At the DFT-PBEsol level, tetragonal Tl<sub>2</sub>MgSiSe<sub>4</sub> (No. 121) shows a hole eff. mass (directional harmonic avg.) of 0.506 m_0, a G<sub>Hill</sub> of 13.16 GPa, a Young's modulus (Voigt–Reuss–Hill average) of 34.64 GPa, a C<sub>11</sub> of 47.51 GPa and a C<sub>12</sub> of 19.66 GPa. According to DFT-HSE06, tetragonal FeNb<sub>5</sub> (No. 123) has a formation energy of 0.05 eV atom⁻¹. At the HISS level, hexagonal AgCu<sub>3</sub> (No. 187) (remark: without LO-TO splitting) shows a highest optical phonon frequency at Γ of 219 cm⁻¹. At the r²SCAN+rVV10 level, Sr2BiNbO6 (C2/m) shows a mean atomic volume of 14.6 Å^3/atom. At the r²SCAN-L level, Hf2Sn (Cmmm) (+2% biaxial strain in the (100) plane, other dimensions held) shows an electronic density of states near the Fermi level (within about 0.2 eV) of 0.725 states/eV per atom. At the r²SCAN+D3(BJ)-ATM level, trigonal Mg<sub>2</sub>Cd<sub>4</sub>STe<sub>5</sub> (No. 156) shows a calculated energy band gap of 1.42 eV. At the DFT-r2SCAN level, ZrSn3S6Se2 (R-3m) shows a formation energy of -0.77 eV atom⁻¹. According to SOGGA, cubic BiCu<sub>3</sub>S<sub>4</sub> (No. 215) (remark: without LO-TO splitting) has a highest optical phonon frequency at Γ of 302 cm⁻¹. According to r²SCAN+D3(BJ), trigonal PtSnS<sub>4</sub> (No. 156) (1/1 SL) has a mean atomic volume of 21.0 Å^3/atom. According to SCAN+rVV10, InAlWO6 (P-31c) (+2% biaxial strain in the (0001) plane) has a calculated energy band gap of 2.85 eV. At the DFT-PBEsol level, trigonal Sn<sub>2</sub>CuNiCo (No. 156) shows a lowest zone-center optical phonon frequency (negative if imaginary) of 108.8 cm⁻¹. At the PET-OMat-S (machine-learned potential) level, ZrFeIrIn (F-43m) shows a G<sub>Hill</sub> of 70.54 GPa, a Young's modulus (Voigt–Reuss–Hill average) of 183.4 GPa, a C<sub>11</sub> of 221.0 GPa, a C<sub>12</sub> of 118.4 GPa, a C<sub>44</sub> of 87.32 GPa and a ν<sub>VRH</sub> of 0.300. According to DFT-r2SCAN, Cu2HgGeS2Te2 (C2) has a lowest zone-center optical phonon frequency (negative if imaginary) of 38.79 cm⁻¹. At the AM05 level, monoclinic Li<sub>2</sub>RbCs<sub>3</sub>P<sub>2</sub> (No. 6) (-1.5% [100] uniaxial strain) shows a calculated energy band gap of 0.96 eV. Measurements on CuLa2O4 (Cmce) find a volume of 13.63 Å³/atom (diffraction). According to r²SCAN+rVV10, T′-phase CuLa<sub>2</sub>O<sub>4</sub> has a mean atomic volume of 14.2 Å^3/atom. According to DFT-PBEsol, CuGaGe2O6 (R3) has a C<sub>33</sub> of 248.8 GPa, a C<sub>44</sub> of 33.77 GPa, a ν<sub>VRH</sub> of 0.337, a v<sub>L</sub> (polycrystal) of 6.471 km s⁻¹, a polycrystalline transverse sound velocity of 3.212 km s⁻¹ and an elastic Debye temperature θ<sub>D</sub> of 500.5 K. At the DFT-r2SCAN level, rhombohedral Al<sub>2</sub>InScN<sub>4</sub> (No. 160) (biaxially strained by +1.5% in the (0001) plane) shows a strain energy E<sub>s</sub> of 7.433 meV/atom and a mean in-plane normal stress in the tension-positive convention of 7.930 GPa. At the DFT-PBEsol level, orthorhombic Ag<sub>3</sub>CoLa<sub>2</sub>Si<sub>4</sub> (No. 21) (remark: not the ground state) shows a formation energy of -0.54 eV atom⁻¹. Experimentally, Al (Fm-3m) has a volume of 16.41 Å³/atom (diffraction). According to PET-OMat-S (machine-learned potential), Al has a mean atomic volume of 16.4 Å^3/atom. At the DFT-r2SCAN level, tetragonal AgScTe<sub>2</sub> (No. 113) shows a mean atomic volume of 27.0 Å^3/atom. At the PET-OMat-S (machine-learned potential) level, SrCa3O4 (Pm-3m) (+2% biaxial strain in the (001) plane) shows a strain energy E<sub>s</sub> of 7.310 meV/atom and a mean in-plane normal stress in the tension-positive convention of 3.696 GPa. At the DFT-HSE06 level, monoclinic SnK<sub>2</sub>Br<sub>4</sub> (No. 12) shows a calculated smallest direct gap of 3.278 eV. According to optB88-vdW, hexagonal Ta<sub>6</sub>CN<sub>5</sub> (No. 187) has a mean atomic volume of 11.1 Å^3/atom. According to vdW-DF-cx, monoclinic Al<sub>6</sub>TaNb (No. 12) (remark: doubtful: it includes the strain energy of another functional's geometry) has a formation energy of -0.36 eV atom⁻¹. According to DFT-PBEsol, trigonal TiCaTeO<sub>6</sub> (No. 149) has a static k value of 14.9. According to DFT-HSE06, orthorhombic SnSi<sub>3</sub>O<sub>8</sub> (No. 65) (using the GeSi<sub>3</sub>O<sub>8</sub> cell parameters) has a calculated energy band gap of 6.70 eV. At the rVV10 level, tetradymite-type Bi2Te2Se (R-3m) (+3% uniaxial strain along [1-100], other dimensions held) shows a strain energy E<sub>s</sub> of 6.511 meV/atom and a uniaxial stress σ (positive in tension) of 1.986 GPa. According to DFT-r2SCAN, Rb2AuAgSe2 (C2/m) has a lowest zone-center optical phonon frequency (negative if imaginary) of 20.99 cm⁻¹, a mean high-frequency relative permittivity of 4.219 and a directionally averaged long-wavelength refractive index of 2.054. At the SG4 level, InGa4P3Sb2 (R3m) (+3% biaxial strain in the (0001) plane) shows a mean atomic volume of 25.4 Å^3/atom. At the DFT-HSE06 level, orthorhombic VTaGe (No. 69) shows an electronic density of states near the Fermi level (within about 0.2 eV) of 0.405 states/eV per atom. According to PBE0-1/3, rhombohedral Co<sub>4</sub>As<sub>3</sub>PSeS<sub>3</sub> (No. 146) has a mean atomic volume of 14.2 Å^3/atom. According to DFT-r2SCAN, MgCrO4 (Cmcm) (on the lattice of MgMoO4) has an average distance from each atom to its closest neighbor of 1.734 Å and an average distance from the Cr site to its 4 nearest neighbors of 1.668 Å.